Simulation summary

| crystal | space group | system | functional | remark | result | experimental value |
|---|---|---|---|---|---|---|
| MgZrTa2O8 | P2 | - | DFT-HSE06 | - | computed energy band gap 5.50 eV | - |
| AlB3N2P2 | - | ultrathin sheet, -3% biaxial strain in its plane | DFT-PBEsol | - | computed minimum direct band gap 1.729 eV | - |
| CuCrO2 | C2/m | - | PBEsol+U | - | conduction-band effective mass 0.84 m_0 | - |
| α-GeTe | R3m | at 1.5 GPa | PBE0 | - | computed minimum direct band gap 1.177 eV | - |
| GaAlAsSb | R3m | +1% uniaxial strain along [0001] | PET-OMat-S (machine-learned potential) | - | lowest zone-center optical phonon frequency (negative if imaginary) 57.72 cm⁻¹ | - |
| ScInN2 | P4/mmm | +1% uniaxial strain along [110] | r2SCAN0 | - | computed energy band gap 2.50 eV | - |
| Mo2Ti3N5 | Immm | - | DFT-PBEsol | - | electronic density of states near the Fermi level (within about 0.2 eV) 0.414 states/eV per atom | - |
| LiOH | P4/nmm | -0.8% uniaxial strain along [110] | r2SCAN+D3(BJ) | - | lowest zone-center optical phonon frequency (negative if imaginary) 291.2 cm⁻¹; mean clamped-ion dielectric constant 2.247; long-wavelength index of refraction (isotropic average) 1.499 | unstrained LiOH (P4/nmm): refractive index = 1.464 (at 589 nm) |
| SnTi2O6 | C222 | - | DFT-PBEsol | doubtful | conduction-band effective mass 5.27 m_0 | - |
| TlGa3AlP5 | R3m | - | DFT-HSE06 | - | computed energy band gap 1.43 eV | - |
| TaNbO5 | Pmn2_1 | +3% uniaxial strain along [001], other dimensions held | DFT-r2SCAN | - | computed minimum direct band gap 3.078 eV | - |
| Cu7Al2Ga2 | P-6m2 | - | MACE-MPA-0 (machine-learned potential) | - | elastic constant C44 24.45 GPa | - |